First-principles data

crystal	symmetry	system	experiment	functional	remark	result
SnLiBa	P63/mmc	-	-	MS-PBEl	doubtful: it includes the strain energy of another functional's geometry	ΔHf -0.46 eV atom⁻¹
Ba3P2O2Se6	P-3m1	(0001) in-plane biaxial strain of +1.5%, no out-of-plane cell relaxation	-	r2SCAN	-	average nearest-neighbour interatomic distance 2.141 angstrom; shortest center-to-vertex distance in the O coordination polyhedron 1.514 angstrom; largest O–ligand distance in the first coordination shell 1.514 angstrom
InK3Br4	I4/mmm	(001) in-plane biaxial strain of +3.6%, no out-of-plane cell relaxation	-	DSH	-	theoretical energy band gap 4.70 eV
NiSi2 (nickel disilicide)	Fm-3m	ε_[110] = +1%, uniaxial	unstrained NiSi2 (Fm-3m): volume = 13.17 Å³/atom (diffraction)	PBEsol	-	volume 13.1 Å^3/atom
NiPdIn2	P4/mmm	+4.5% [001]/[100] shear strain	-	HSEsol	-	theoretical energy band gap 0.00 eV
ZnRu2V	P4/mmm	at 4 GPa	-	PET-OMAD-S (machine-learned potential)	without LO-TO splitting	highest Γ-point phonon frequency 288 cm⁻¹
Rb2H2S	I4/mmm	-	-	PBEsol	-	me* 0.48 m_e
Ga2TeSe2	Cm	-	-	r2SCAN+D3(BJ)	-	mean nearest-neighbour (NN) distance of selenium for a coordination number of 3 2.515 angstrom; mean nearest-neighbour (NN) distance of tellurium for a coordination number of 3 2.671 angstrom
SnZnAg2Ba	Imm2	-	-	LDA	doubtful: it includes the strain energy of another functional's geometry	ΔHf -0.28 eV atom⁻¹
Pb5MgSSe5	P2/m	(001)-plane biaxial strain: +1.5%	-	HSE06	-	largest S–ligand distance in the first coordination shell 3.033 angstrom; strain perpendicular to the (001) plane -1.437 %
WScCa2O6	C2/m	-	-	PBEsol	-	ΔHf -2.95 eV atom⁻¹
Co6Ti4ZrLu	I4/mmm	-	-	r2SCAN	-	ΔHf -0.36 eV atom⁻¹
HfY2LaO	P4/mmm	-	-	SevenNet-0 (machine-learned potential)	doubtful: it relaxed to a cell whose proportions differ from the given one's by over 8%	elastic tensor component C44 19.18 GPa; Hill-averaged Poisson ratio 0.361; polycrystalline P-wave velocity 3.619 km/s; transverse wave speed cT in a polycrystalline solid 1.689 km/s; θD from the mean sound velocity 193.5 K
Ga2NiRhCa	I-4m2	-	-	SevenNet-l3i5 (machine-learned potential)	-	elastic tensor component C44 22.52 GPa; Hill-averaged Poisson ratio 0.384; polycrystalline P-wave velocity 4.264 km/s; transverse wave speed cT in a polycrystalline solid 1.852 km/s; θD from the mean sound velocity 237.6 K
ordered Mg0.4Hg0.4Zn0.2Te	R3m	-	-	r2SCAN	-	ΔHf -0.60 eV atom⁻¹
ordered LuIn1.5Ga1.5N4	P3m1	-	-	LDA	-	me* 0.13 m_e
ordered InOI0.75Br0.25	Cm	-	-	SevenNet-0+D3(BJ) (machine-learned potential)	-	ΔHf -1.32 eV atom⁻¹
HgAg2GeS4	I-42m	-	-	HSE12	-	theoretical minimum vertical band gap 1.636 eV; harmonic average of the effective mass of holes over crystal directions 0.398 m_e
TlKRb2I4	P2/m	ε_[100] = -1.2%, uniaxial	-	LDA (VWN)	-	theoretical minimum vertical band gap 3.273 eV
SnZnPb2Se4	P2/m	same cell size and shape as Pb2CdSnSe4	-	HSE06	-	theoretical energy band gap 0.00 eV
Ag2AlInSeS3	P1	-	-	SevenNet-0+D3(BJ) (machine-learned potential)	-	ΔHf -0.60 eV atom⁻¹
TiCdLiNaO4	I-4	-	-	MS-PBEl	-	harmonic average of the effective mass of holes over crystal directions 2.955 m_e
hexagonal digallium trisulfide	P61	(11-20)-plane biaxial strain: +1%	-	PBEsol	doubtful	average nearest-neighbour interatomic distance 2.252 angstrom; shortest center-to-vertex distance in the Ga coordination polyhedron 2.206 angstrom; largest Ga–ligand distance in the first coordination shell 2.337 angstrom
Rh6LiSi4	P-6m2	-	-	PET-MAD-S 1.6 (machine-learned potential)	-	volume 13.9 Å^3/atom
Rb2AcLaSe4	P2/m	-	-	PBEsol	without LO-TO splitting	highest Γ-point phonon frequency 153 cm⁻¹
ordered Zr2Sn0.75Ge0.25	P422	-	-	PET-OMat-S (machine-learned potential)	-	lowest zone-center optical phonon frequency (negative if imaginary) 80.22 cm⁻¹
W4ZrSc	F-43m	(111) in-plane biaxial strain of -2.25%, no out-of-plane cell relaxation	-	r2SCAN+SOC	-	N(E) within ~0.2 eV of EF 0.576 states/eV per atom; total energy per atom referenced to zero strain 29.42 meV/atom; average in-plane stress (tensile positive) -11.93 GPa
Al2TeSe4	I4/m	-	-	PBEsol	without LO-TO splitting	highest Γ-point phonon frequency 403 cm⁻¹
HfO2	P42/nmc	at 2.5 GPa	HfO2 (phase not stated) at ambient pressure: density = 10.108 g/cm³ (X-ray diffraction)	r2SCAN	-	lattice parameter a 3.550 angstrom; unit-cell edge length c 5.143 angstrom; density ρ 10.79 g/cm³; average nearest-neighbour interatomic distance 2.050 angstrom; shortest center-to-vertex distance in the Hf coordination polyhedron 2.050 angstrom; largest Hf–ligand distance in the first coordination shell 2.050 angstrom
GaInCu2MgS5	Cm	-	-	PET-OMat-S (machine-learned potential)	-	transverse wave speed cT in a polycrystalline solid 2.581 km/s; θD from the mean sound velocity 312.5 K
ordered InP0.8Sb0.2	I-4	-	-	WC	doubtful: it includes the strain energy of another functional's geometry	ΔHf -0.16 eV atom⁻¹
Al3Cu4Mo	P4/mmm	-	-	HSE06	-	bulk modulus K 143 GPa